DFT results

Calculations on NaIrF<sub>6</sub> (space group C2/m) with DFT-r2SCAN yield an Ir 5d electron count per atom (filled states) of 6.0, a barycentre of the filled part of the Ir 5d band referenced to the valence band edge E<sub>v</sub> of -4.83 eV, a F 2p electron count per atom (filled states) of 5.5 and a barycentre of the filled part of the F 2p band referenced to the valence band edge E<sub>v</sub> of -4.26 eV.
Calculations on CsK<sub>2</sub>BAs<sub>2</sub> (space group C2/c) with DFT-r2SCAN yield a non-SOC r2SCAN band gap of 1.88 eV.
Calculations on Sc<sub>2</sub>ZrZn<sub>3</sub> (space group P4/mmm) with DFT-r2SCAN yield a position of the reflectivity dip of 460 nm and a reflectivity at the bottom of the spectral dip of 48 %.
With DFT-r2SCAN, we obtain for Rh<sub>2</sub>CuInB (space group P4/mmm) a Cu–B nearest-neighbor distance of 2.00 Å, a Rh–B nearest-neighbor distance of 2.05 Å and a Rh–In nearest-neighbor distance of 2.87 Å.
Calculations on SrPdCuGa<sub>2</sub> (space group P4/nmm) with DFT-r2SCAN yield a perceptual lightness L* of 88, an a* (CIELAB colour) of 0.00, a yellowness (b*) of 10 and a CIELAB chroma of 10.
With r2SCAN shifted to the HSE06 gap, we obtain for orthorhombic perovskite NdScO<sub>3</sub> a n<sub>∞</sub> of 2.03, a high-frequency relative permittivity of 4.13, a RI at 589 nm of 2.07, a long-wavelength Δn of 0.047, a birefringence (λ = 589 nm) of 0.050 and an Abbe no. of 43. In experiments on NdScO3 (Pnma), the refractive index is 2.15 (film, ellipsometry at 400 nm).
Calculations on CuSO<sub>4</sub>·3H<sub>2</sub>O (space group Cc) with DFT-r2SCAN yield a saturation magnetic polarisation J<sub>s</sub> of 0.088 T.
With DFT-r2SCAN, we obtain for Ti2NiIr2AgAl2 (space group P-4m2) a d(log moment)/d(log volume) of 0.83 and a bulk modulus (K) of 195 GPa.